First-principles data

Formula  Space group  System  Theory  Remark  Result  experimental value
LiLaSe2  R-3m  -  r2SCAN  -  formation energy -2.0 eV per atom  -
monoclinic CsBiN  C2/m  -  r2SCAN  -  shortest distance from Cs to its first shell of neighbours 3.294 Å; longest distance from Cs to its first shell of neighbours 3.294 Å  -
trigonal beryllium sulfide  P-3m1  -  optB86b-vdW  -  volume 16 Å³ per atom  -
rhombohedral gallium(II) sulfide  R-3m  under uniaxial strain of -1% in the [11-20] direction  rev-vdW-DF2  -  volume 22 Å³ per atom  unstrained GaS (P63/mmc): volume = 21.57 Å³/atom (diffraction)
tetragonal Mg<sub>2</sub>KInS<sub>4</sub>  I-42m  -  PBEsol  doubtful  hole mass (harmonic mean over directions) 0.960 m_e  -
CaRhO6Cl  P312  -  SevenNet-0 (machine-learned potential)  without LO-TO splitting  highest zone-center phonon frequency 662 cm⁻¹  -
rhombohedral tellurium trioxide  R-3c  -  LDA  -  volume 11 Å³ per atom  volume = 11.35 Å³/atom (diffraction)
hexagonal FeNiP  P-62m  [11-20]–[0001] shear strain: +3.6%  LDA  -  net magnetic moment 0.4 μB per atom  -
monoclinic MgV<sub>2</sub>Br<sub>6</sub>  C2/m  same cell size and shape as MgV<sub>2</sub>Cl<sub>6</sub>  LDA  -  largest spin moment on one atom 3.097 μB  -
Hf4Mo  I4/m  -  HSE12s  -  volume 21 Å³ per atom  -
tetragonal MoCu<sub>2</sub>  I4/mmm  -  HSE06  -  volume 13 Å³ per atom  -
Cu2CdTiS4  I-42m  -  AM05  without LO-TO splitting  highest zone-center phonon frequency 414 cm⁻¹  -
orthorhombic K<sub>2</sub>ZnSe<sub>2</sub>  Ibam  same cell size and shape as K<sub>2</sub>ZnTe<sub>2</sub>  DD-RSH-CAM  -  theoretical band gap 3.5 eV  -
ReNb₂ZrS₈  P3m1, no. 156  -  optPBE-vdW  -  density of states within about 0.4 eV of the Fermi level 0.610 states/eV per atom; largest spin moment on one atom 0.065 μB  -
orthorhombic CsRbC<sub>2</sub>N<sub>2</sub>  Pmm2  -  r²SCAN+D4  -  volume 29 Å³ per atom  -
hexagonal KAgF<sub>2</sub>  P6<sub>3</sub>/mmc  (11-20)-plane biaxial strain: +1.5%  vdW-DF-cx  -  volume 17 Å³ per atom  -